Computed values

hybrid DFT (HSE06) run on Mg1 Ni1 Sc1 (P-62m, hexagonal) finished: near-Fermi-level density of states (DOS, window half-width ≈ 0.2 eV) = 0.633 states/eV per atom
DFT (r2SCAN) run on RaSrSTe (R3m), +1% uniaxial strain along [0001] finished: mean transverse strain ε_trans = -0.304 %
DFT (r2SCAN) run on Ge2 La1 Pt2 (I4/mmm, tetragonal) finished: near-Fermi-level density of states (DOS, window half-width ≈ 0.2 eV) = 0.566 states/eV per atom
non-SCC DFTB (tight binding) run on Si5C3 (R3m), -1% uniaxial strain along [0001] (remark: doubtful: it relaxed to a cell whose proportions differ from the given one's by over 8%) finished: mean atomic volume = 15 Å³ per atom
HSEsol run on CaYAg2Ge2 (P-3m1) (remark: without LO-TO splitting) finished: highest Γ-point phonon frequency = 209 cm^-1
PET-OMat-S (machine-learned potential) run on Co1 I1 O6 Sr1 (P312, trigonal) finished: mean atomic volume = 14 Å³ per atom
hybrid DFT (HSE06) run on O3 Pb1 W1 (Pm-3m, cubic) finished: mean atomic volume = 13 Å³ per atom
r2SCAN+D3(BJ) run on Hf2ZrS4Se2 (P3m1) finished: mean atomic volume = 23 Å³ per atom
MACE-MPA-0 (machine-learned potential) run on Hg2 O3 Sr1 (Immm, orthorhombic) finished: lowest Γ-point phonon frequency excluding acoustic modes (imaginary reported as negative) = -127.7 cm^-1
QSGW run on Hf1 S4 Sr2 (Pbam, orthorhombic), -1% uniaxial strain along [010] finished: calculated bandgap energy = 3.0 eV
hybrid DFT (HSE06) run on Mo1 Ta1 (Fd-3m, cubic) finished: near-Fermi-level density of states (DOS, window half-width ≈ 0.2 eV) = 0.656 states/eV per atom, mean carrier speed at the Fermi energy = 7.394 10⁵ m/s
DFT (PBEsol) run on La2 Na1 S6 Ta1 (R3, rhombohedral) finished: one-third of the trace of the high-frequency dielectric tensor = 7.805, long-wavelength index of refraction (isotropic average) = 2.794, linear birefringence (e-ray index minus o-ray index) = 0.021
HSE06+D3 run on Al2 Mg2 S3 Te2 (P-3m1, trigonal), -1.6% biaxial strain in the (0001) plane finished: calculated bandgap energy = 2.9 eV
HSE12s run on In1 Ir1 Rh1 Ti1 (I-4m2, tetragonal) finished: calculated bandgap energy = 0.0 eV
SCAN0 run on Br1 Co1 I3 Zn1 (P1, triclinic) finished: max. atomic spin moment m_s = 2.676 μ_B
r2SCANh run on Cd4 Hg1 S1 Te4 (R3m, rhombohedral), -0.8% biaxial strain in the (0001) plane finished: calculated minimum direct energy gap = 0.747 eV
PET-OMAD-S (machine-learned potential) run on Ag2 Al2 S1 Se3 (C2, monoclinic) finished: heat of formation = -0.6 eV atom⁻¹
DFT (LDA) run on Ca2 I1 P1 (R-3m, rhombohedral) finished: calculated bandgap energy = 1.3 eV
DFT (r2SCAN) run on Bi2 Mg1 Sn1 (I-42d, tetragonal), on the lattice of MgSnSb2 finished: average nearest-neighbor distance ⟨d_NN⟩ = 2.812 Å, average of the 4 shortest interatomic distances from the Bi site = 2.828 Å
PET-MAD-S 1.6 (machine-learned potential) run on Ag1 Br2 Cl4 Fr2 Sb1 (I4/mmm, tetragonal) finished: heat of formation = -1.5 eV atom⁻¹
DFT (r2SCAN) run on C1 Sb1 Ti2 (P63/mmc, hexagonal) finished: near-Fermi-level density of states (DOS, window half-width ≈ 0.2 eV) = 0.667 states/eV per atom
DFT (LDA) run on ordered Sn0.875Ge0.125 (I-42m, tetragonal) finished: heat of formation = 0.1 eV atom⁻¹
PET-OMat-S (machine-learned potential) run on C3 Ge1 Si3 Sn5 (P31m, trigonal) finished: VRH shear modulus G = 31.14 GPa, Hill-averaged Young's modulus = 81.35 GPa, maximum phonon frequency at Γ (simulation cell) = 500.7 cm^-1, mixing energy relative to Ge2SiC and Sn2SiC in the P3m1 structure = 56.55 meV/atom, Poisson's ratio (Hill) = 0.306, empirical Vickers hardness estimate = 4.701 GPa
r2SCAN+rVV10 run on Ba2 O4 Pt1 (Pbam, orthorhombic) finished: calculated bandgap energy = 1.0 eV
DFT (r2SCAN) run on Ba1 La1 N1 O1 (R3m, rhombohedral) finished: heat of formation = -2.1 eV atom⁻¹
r2SCAN+D3(BJ) run on Re1 S3 Ta1 Te1 (P3m1, trigonal) finished: theoretical density = 8.316 g cm⁻³, average nearest-neighbor distance ⟨d_NN⟩ = 2.476 Å, length of lattice vector a = 3.316 Å, c-axis length = 12.39 Å, average of the 6 shortest interatomic distances from the Re site = 2.548 Å
PET-OMat-S+D3(BJ) (machine-learned potential) run on Al4 In2 S1 Se5 (Cm, monoclinic) finished: heat of formation = -0.6 eV atom⁻¹
rVV10 run on dehydroxylated pyrophyllite (Al2Si4O11) (P-1, triclinic), +2.25% biaxial strain in the (001) plane finished: mean atomic volume = 14 Å³ per atom; vs experiment: unstrained Al2Si4O11 (P-1): volume = 13.02 Å³/atom (diffraction)
AK13 run on ordered Ba0.8Sr0.2O (I4/m, tetragonal) finished: one-third of the trace of the high-frequency dielectric tensor = 3.647, long-wavelength index of refraction (isotropic average) = 1.910, linear birefringence (e-ray index minus o-ray index) = 0.004
DFT (PBEsol) run on Cd1 Hg1 S3 Zn1 (Imm2, orthorhombic) finished: hole eff. mass (directional harmonic avg.) = 0.213 m_e, VRH shear modulus G = 20.84 GPa, Hill-averaged Young's modulus = 56.57 GPa, Poisson's ratio (Hill) = 0.357, v_L (polycrystal) = 4.049 km s⁻¹
DFT (r2SCAN) run on Cu1 Ge2 Pd1 Sr1 (I-4m2, tetragonal) finished: mean atomic volume = 19 Å³ per atom
PBEsol+DMFT run on Hf2 Mo1 Tl1 (Cmmm, orthorhombic) finished: calculated bandgap energy = 0.0 eV